compound, space group, case, functional, remark, result, experimental value
AgAlSeSO8, C2/m, C2/m order with 100% unlike pairs, PBEsol, -, energy difference ΔE with respect to the Cm ordered configuration -2.555 meV/atom, -
tetragonal Ta2Ni2AlIn, "P-4m2, #115", -, WC, doubtful: the gap is so narrow that the bands may be crossed or inverted, theoretical band gap E_g 0.10 eV, -
bromellite (BeO), -, uniaxial strain ∥ [1-100]: -1.2%, MS1, -, harmonic mean of the directional hole effective masses 1.174 m0; elastic strain energy 1.415 meV/atom; applied uniaxial stress (σ > 0 for tension) -5.086 GPa, -
CH6BF4N3, R3m, -, LDA, -, m_e* 0.85 m0, -
rhombohedral LiBi2NbO6, "R3, #146", -, HSE06, -, ΔH_f -1.90 eV per atom, -
V4ZnC2As, P-6m2, +0.75% uniaxial strain along [11-20], PBEsol, -, electronic density of states near the Fermi level (within about 0.2 eV) 0.529 states/eV per atom; elastic strain energy 0.586 meV/atom; applied uniaxial stress (σ > 0 for tension) 2.120 GPa, -
tetragonal Ta5Nb2, "I4/mmm, #139", -3% (001) biaxial strain, PBEsol, -, atomic volume 17.1 Å³ per atom, -
CdCr2VO6, R3, "+3% uniaxial strain along [11-20], other dimensions held", PBEsol, -, electronic density of states near the Fermi level (within about 0.2 eV) 0.487 states/eV per atom; electron spin polarization in an energy window around E_F 100 %; maximum spin magnetic moment on a single atom 2.535 μ_B; elastic strain energy 8.954 meV/atom; applied uniaxial stress (σ > 0 for tension) 9.144 GPa, -
tetragonal Pd7Al, "I4/mmm, #139", -1.6% (001) biaxial strain, PBEsol, -, theoretical band gap E_g 0.00 eV, -
hexagonal Ti6IrGa2, "P-62m, #189", -, LDA, -, electronic density of states near the Fermi level (within about 0.2 eV) 1.213 states/eV per atom, -
thortveitite-type Mn2P2O7, -, -, r²SCAN, -, magnetization M 0.91 Bohr magnetons per atom, -
tetragonal Sc2Ti2MoAl3, "I-4m2, #119", -, HSE06, -, theoretical band gap E_g 0.00 eV, -
triclinic C7H5NO5, "P-1, #2", +1.6% (100) biaxial strain, LDA, -, theoretical band gap E_g 2.47 eV, -
θ-Al2Cu, "I4/mcm, #140", -2.4% (100) biaxial strain, r²SCAN, -, electronic density of states near the Fermi level (within about 0.2 eV) 0.311 states/eV per atom; mean in-plane stress (negative in compression) -5.554 GPa, -
tetragonal HgCr2O4, "I4_1/amd, #141", -, PBEsol, -, atomic volume 11.5 Å³ per atom, "HgCr2O4 (Fd-3m): volume 11.53 Å³/atom (293 K, diffraction)"
Al2Se3, I41md, -, PET-OMAD-S (machine-learned potential), -, atomic volume 27.3 Å³ per atom, Al2Se3 (Cc): volume 24.63 Å³/atom (diffraction)